First-principles data

compound, space group, case, theory, result, observed
α′-Ag3In, -, +1.6% isotropic strain within the (111) plane, WC, density of states within about 0.2 eV of the Fermi level 0.319 states/eV per atom; mean Fermi velocity 11.64 10⁵ m/s, -
ordered W0.75Mo0.25S2, "Imm2, #44", "ε_[100] = -1%, uniaxial", optB88-vdW, volume 18 Å³ per atom, -
ScGaAl2O6, "R3, #146", +1.5% isotropic strain within the (0001) plane, DFT (PBE), calculated band gap 3.9 eV, -
Ti3Co3Ge2Si, "P-62m, #189", +1% biaxial (0001) strain at constant perpendicular cell length, DFT (PBE), "spin polarisation near the Fermi level 11.64 %; largest spin moment on one atom 0.274 μB; energy relative to the unstrained cell 2.198 meV/atom; mean in-plane stress, positive in tension 3.534 GPa", -
Sc3InAl3N7, "I4mm, #107", +6.75% [110]/[001] shear strain, DFT (PBEsol), mean distance to the nearest neighbour 2.044 Å; shortest distance from In to its first shell of neighbours 2.188 Å; longest distance from In to its first shell of neighbours 2.410 Å, -
K3CoTi7O17, "Cm, #8", -, PBE+U, formation energy -3.1 eV per atom, -
ordered In0.2Ga0.4Al0.4As, "Cm, #8", "ε_[010] = -1%, uniaxial", DFT (PBE), longest distance from As to its first shell of neighbours 2.658 Å; mean transverse strain 0.239 %, -
ordered GaP0.75As0.25, "Cm, #8", "ε_[010] = -3%, uniaxial", DFT (PBE), lattice constant a 13.08 Å; lattice constant b 3.818 Å; lattice constant c 6.868 Å; density 4.386 g/cm³; mean distance to the nearest neighbour 2.378 Å; shortest distance from P to its first shell of neighbours 2.363 Å, -
ordered In0.2Al0.8P, "R3m, #160", "-3% strain along [0001], no Poisson relaxation", DFT (PBE), mean distance to the nearest neighbour 2.359 Å; shortest distance from Al to its first shell of neighbours 2.326 Å; longest distance from Al to its first shell of neighbours 2.392 Å, -
ordered Sn0.5Si0.5O2, "Cmmm, #65", +2% isotropic strain within the (001) plane, PBEsol+D3(BJ), mean electron effective mass 0.26 electron masses, -
Li2CoTiO4, "C2/m, #12", -, LDA+U, largest spin moment on one atom 2.639 μB, -
Ta, Fm-3m, -, optB88-vdW, volume 19 Å³ per atom, Ta (P-421m): volume = 18.41 Å³/atom (diffraction)